DFT results

Task: estimate the DFT (r2SCAN) result for rutile (titania).
Answer: theoretical lowest direct bandgap 2.22 eV
When it is measured, the smallest direct gap is 3.2 eV (rutile).

Q: What does B3LYP give for LuN (space group Fm-3m)?
A: The theoretical lowest direct bandgap is 2.15 eV.
Measurements on it find a smallest direct gap of 1.55 eV (optical absorption edge).